Calculated properties

Within PET-OMAD-S (machine-learned potential), GaCBr [P-3m1] (remark: doubtful: it includes the strain energy of another functional's geometry) is found to have a formation energy per atom of 0.05 eV atom⁻¹.

ordered Ta₀.₅Nb₀.₅C [P-6m2] (at the lattice parameters of TaNbN₂) was studied in PET-MAD-S 1.6 (machine-learned potential) (remark: without LO-TO splitting), where its ω_max(Γ) equals 637 cm⁻¹.

Li₂MnFeO₄ (lithium manganese iron oxide) [P2] (+1.5% [010] uniaxial strain, lateral dimensions fixed) was studied in optB88-vdW, where its magnetic moment per atom equals 0.00 Bohr magnetons per atom.

Within DFT (PBEsol), intermetallic PdNi₆In₅ [Imm2] is found to have a calculated band-gap energy of 0.00 eV.

La₂BiFeO₆ (lanthanum bismuth iron oxide) [P-6m2] was studied in revPBE, where its magnetic moment per atom equals 0.44 Bohr magnetons per atom.

Within DFT (r2SCAN), Mn₆PtGe₂O₉ [Fm-3m] is found to have a magnetic moment per atom of 0.00 Bohr magnetons per atom.

Within DFT (r2SCAN), ScCu₂InO₄ (scandium copper indium oxide) [C2/m] (remark: doubtful: it includes the strain energy of another functional's geometry) is found to have a formation energy per atom of -1.97 eV atom⁻¹.

Within PET-OMat-S (machine-learned potential), intermetallic Mg₃Ir [P6₃/mmc] ((0001)-plane biaxial strain: +3%) is found to have a volume per atom of 19.6 Å3/atom. As measured, unstrained Mg3Ir (P63/mmc) has a volume of 18.43 Å³/atom (diffraction).

Sn₂PbSi (tin lead silicide) [R3m] was studied in DFT (PBEsol), where its formation energy per atom equals 0.24 eV atom⁻¹.

Within HSE06@PBE, Mg₂ZnO₃ (magnesium zinc oxide) [P-3m1] (uniaxial strain ∥ [1-100]: +0.8%) is found to have a calculated smallest direct gap of 5.073 eV.

Within DFT (r2SCAN), B2NP [P3m1] is found to have a hole effective mass (harmonic mean over directions) of 0.308 m_e.

HfSiC₂ [R3m] (uniaxial strain ∥ [1-100]: +1%) was studied in DFT (PBE), where its calculated band-gap energy equals 1.21 eV.

Within DFT (r2SCAN), a sheet of WReSe₄ (tungsten rhenium selenide) is found to have a vacuum work function of 4.34 eV.

Within mBJ, NaY₂FeO₆ (sodium yttrium iron oxide) [R-3] is found to have a hole effective mass (harmonic mean over directions) of 1.165 m_e and a max. atomic spin moment m_s of 2.475 Bohr magnetons.

Sn₂GePb₂ [Imm2] was studied in DFT (PBEsol), where its formation energy per atom equals 0.19 eV atom⁻¹.

Within DFT (PBE), Hf2ZrTiO8 [Pmm2] (at 15 GPa) (remark: doubtful: the differences between the cells may be largely numerical noise or rounding) is found to have a hole effective mass (harmonic mean over directions) of 1.238 m_e.